1. SnTeSe4 (#12): r2SCAN+D3(BJ) volume 27.0 Å3/atom
2. HgSc2SeTe3 (P1): PET-OMat-S (machine-learned potential) volume 36.2 Å3/atom
3. Cs2PbGeBr6 (#148), under 3 GPa: GGA-PBEsol volume 32.6 Å3/atom
4. Ag2HgGeTe4 (#82): optB88-vdW volume 33.1 Å3/atom
5. MgCdPd3Si (#160): vdW-DF3-opt2 volume 16.3 Å3/atom
6. NbPtAl2 (P4/mmm): PET-OMAD-S (machine-learned potential) volume 15.3 Å3/atom
7. AlPOSe3 (P1): r2SCAN+D3(BJ) volume 23.4 Å3/atom
8. BeHg2Te3 (#36): MACE-MPA-0+D3(BJ) (machine-learned potential) volume 30.1 Å3/atom
9. MoFe3Si2 (#123), uniaxially strained by -0.8% along [001]: MACE-MPA-0 (machine-learned potential) volume 11.0 Å3/atom
10. PtPd2 (#63): r2SCAN+rVV10 volume 14.8 Å3/atom
11. GeNb3C3Sn (Amm2): PET-MAD-S 1.6 (machine-learned potential) volume 17.1 Å3/atom
12. Ba2Fe2Rh2As3P (#5): HSE volume 19.9 Å3/atom
13. Cd3SnSe4 (I-42m), +1% uniaxial strain along [100]: MACE-MPA-0 (machine-learned potential) volume 32.6 Å3/atom
14. Rb4H4TeS3 (#8): BLYP+D3 volume 27.4 Å3/atom
15. Na2LiTaO4 (#8): SevenNet-l3i5 (machine-learned potential) volume 11.8 Å3/atom
16. PdNi2Sn4 (R-3m), at 16 GPa: GGA-PBEsol volume 16.9 Å3/atom
17. Ti2Bi5Se12 (#12): BEEF-vdW volume 28.8 Å3/atom
18. WOCl4 (#79): DFT-LDA volume 21.1 Å3/atom; vs experimental value: volume 23.94 Å³/atom (diffraction)
19. LuMnNO (#123): r2SCAN+rVV10 (remark: not the ground state) volume 12.1 Å3/atom
20. Ni2GeO4 (Fd-3m): optB88-vdW+U volume 10.1 Å3/atom
21. Al5N2Sb3 (#44): WC volume 19.7 Å3/atom
22. NaBO2 (#36), uniaxially strained by -3% along [010]: DFT-LDA (remark: doubtful: it relaxed to a cell whose proportions differ from the given one's by over 8%) volume 12.3 Å3/atom; vs experimental value: unstrained NaBO2 (R-3c): volume 11.08 Å³/atom (diffraction)
23. SrMgSSe (#160): r²SCAN volume 23.8 Å3/atom
24. Sc2GeC (P63/mmc): MACE-MPA-0 (machine-learned potential) volume 16.7 Å3/atom
25. Sn2Ge5C (#35): PET-MAD-S 1.6 (machine-learned potential) volume 22.3 Å3/atom
26. CuAl6Ge2 (#189): PET-OMAD-S (machine-learned potential) volume 16.4 Å3/atom
27. BaSr2Cu3O6 (C2/m): HSE volume 13.9 Å3/atom
28. ZnSnF6 (#149): vdW-DF2 volume 13.6 Å3/atom; vs experimental value: ZnSnF6 (R-3): volume 13.55 Å³/atom (diffraction)
29. LiZrSe2 (#164), uniaxially strained by -0.75% along [0001]: HSE volume 19.8 Å3/atom
30. Li5CuO4 (#12): PBEsol+U volume 9.6 Å3/atom
31. Sr2Cu2SSeF2 (#99): r²SCAN volume 17.5 Å3/atom
32. Zr4GeSi (I422), -3% biaxial strain in the (100) plane: HISS volume 18.7 Å3/atom